According to LDA+SOC, LaRu<sub>2</sub>As<sub>2</sub> (I4/mmm) has a density of states within about 0.2 eV of the Fermi level of 0.549 states/eV per atom. At the PET-MAD-S 1.6 (machine-learned potential) level, ZnMoN<sub>2</sub> (P6<sub>3</sub>/mmc) shows a volume of 10 Å³/atom. According to HSE06, TaIrRhZn (I-4m2) (ε_[001] = -0.75%, uniaxial) has a volume of 15 Å³/atom. At the LDA (VWN) level, CsRbTe<sub>2</sub> (Pmc2<sub>1</sub>) (remark: doubtful: it includes the strain energy of another functional's geometry) shows an energy of mixing from CsTe and RbTe in the Pbam structure of 8.639 meV/atom. At the PBEsol level, YPt<sub>3</sub>Ge (P4mm) shows a resistivity times mean free path, ρλ (in the basal plane) of 16.49 10⁻¹⁶ Ω m², a resistivity times mean free path, ρλ (along c) of 10.96 10⁻¹⁶ Ω m², a Poisson's ratio (Hill average) of 0.324, a longitudinal speed of sound in a polycrystal of 3.846 km/s, a transverse speed of sound in a polycrystal of 1.962 km/s and an elastic Debye temperature of 248.3 K. According to HSE06, Sn5GeSiC3 (Cm) has a density of states within about 0.4 eV of the Fermi level of 0.059 states/eV per atom and an energy of mixing from Sn5GeSi4 and Sn5GeC4 in the Imm2 structure of 91.25 meV/atom. At the HSE06 level, Cd3ZnTe4 (Cm) shows a computed band gap of 1.6 eV. At the r2SCAN level, Pb<sub>4</sub>SSe<sub>2</sub>Te (P4/mmm) (biaxial ε<sub>∥</sub> = +0.5%, (001) plane) (remark: without LO-TO splitting) shows a top optical phonon of 180 cm-1. According to r2SCAN, Zr2AgCu (P4/mmm) (remark: without LO-TO splitting) has a top optical phonon of 183 cm-1. At the r2SCAN+SOC level, ZrRuGa (P-62m) shows a volume of 16 Å³/atom. At the PBEsol level, CaMgRh<sub>2</sub>N<sub>2</sub> (Fmmm) shows a computed band gap of 0.0 eV. At the TPSS level, Pt<sub>5</sub>Au (P4/mmm) shows a volume of 16 Å³/atom. According to r2SCAN+D3(BJ)-ATM, zinc-blende BeS (F-43m) (biaxial ε<sub>∥</sub> = -1%, (110) plane) has a volume of 14 Å³/atom. At the HSE12s level, ScCd<sub>2</sub> (P6/mmm) shows a bulk modulus of 65 GPa. According to vdW-DF-cx, C11b Zr<sub>2</sub>Pd has a lowest optical phonon at the zone centre (negative if imaginary) of 127.8 cm⁻¹. According to optPBE-vdW, Ta<sub>2</sub>Zr<sub>2</sub>GeSi (P4mm) has a volume of 18 Å³/atom. At the r2SCAN+D4 level, LaCdZnAl<sub>2</sub> (I-4m2) shows an energy of formation of -0.4 eV/atom. According to PBEsol, TiInSi (Cmcm) has an energy of formation of -0.3 eV/atom. Measurements on In2Si2O7 (Fd-3m) find a = 9.413 Å (powder, X-ray diffraction). Measurements on In2Si2O7 (C2/m) find a density of 5112 kg/m³. According to r2SCAN, In<sub>2</sub>Si<sub>2</sub>O<sub>7</sub> (Fd-3m) has a lattice constant a of 9.432 Å, a density of 6.299 g/cm³, a mean distance to the nearest neighbour of 1.864 Å and a mean distance from Si to its 6 nearest neighbours of 1.797 Å. At the HSE06 level, Fr<sub>2</sub>ZnF<sub>5</sub> (P4/mmm) (ε_[110] = +1%, uniaxial) (remark: without LO-TO splitting) shows a top optical phonon of 469 cm-1. According to HSE06, Zr<sub>2</sub>As (I4/mmm) (ε_[001] = +1%, uniaxial) has a computed band gap of 0.0 eV. At the PBEsol level, Ga<sub>7</sub>As<sub>6</sub>Bi (I-4m2) shows a lowest optical phonon at the zone centre (negative if imaginary) of 28.30 cm⁻¹, a mean lattice thermal conductivity at 300 K of 10.81 W/(m K), a lattice thermal conductivity across the c axis at 300 K of 13.62 W/(m K) and a mean lattice thermal conductivity at 300 K with a single isotope of each element of 10.94 W/(m K). According to mTASK, Cs<sub>2</sub>CaMgAs<sub>2</sub> (P-4m2) (remark: doubtful) has a hole mass (harmonic mean over directions) of 2.316 m_e. At the rMS-RPBEl level, Tl<sub>2</sub>Au<sub>4</sub>SbBi (Fmmm) (remark: doubtful) shows a density of states within about 0.2 eV of the Fermi level of 0.416 states/eV per atom.